Computed values

formula & symmetry & observed & functional & remark & result \\
\hline
InMg2Li2 & #166 & - & r2SCAN & - & magnetic moment 0.00 μB per atom \\
GeTe3I2 & R-3m & - & rev-vdW-DF2 & - & ΔEf -0.12 eV/atom \\
La2CaO3Te & #12 & - & r2SCAN & - & theoretical lowest direct bandgap 2.80 eV \\
rock-salt MgSe & #225 & formation enthalpy -272 kJ/mol (NaCl type (B1), 298 K) & PBEsol & - & ΔEf -1.26 eV/atom \\
ZrScS2 & #166 & - & r2SCAN & - & cell volume per atom 17.7 Å^3/atom \\
O3-RhNaO2 & - & - & r2SCAN+rVV10 & - & ΔEf -1.39 eV/atom \\
thortveitite-type Cd2As2O7 & #12 & - & an independent-particle absorption spectrum (r2SCAN, shifted to HSE06's gap) & - & ε∞ (IPA) 3.23; νd 38.4; polarization anisotropy of the absorption onset 0.39 eV; theoretical absorption onset relative to the band gap 0.58 eV \\
BiSBr & #62 & volume 26.00 Å³/atom (diffraction) & r2SCAN+rVV10 & - & cell volume per atom 28.3 Å^3/atom \\
Cs2Pd3Se4 & Fmmm & - & r2SCAN+rVV10 & without LO-TO splitting & maximum zone-center phonon frequency (no LO-TO splitting) 249 cm^-1 \\
NaHSe & P21/m & - & r2SCAN & - & density ρ 2.95 g/cm³; energy relative to competing phases -43 meV/atom; cohesive energy (E_coh) 2.69 eV/atom \\
AlKF4 & #62 & - & r2SCAN & - & electronic dielectric constant 1.80; min. optical phonon freq. 45 cm^-1; max. Gamma-point phonon frequency (incl. LO/TO splitting) 740 cm^-1; Pekar factor 1/ε∞ − 1/ε_0 0.356 \\
Hg3Sb2Se6 & #217 & - & G0W0 with spin-orbit coupling & - & theoretical band gap 2.59 eV \\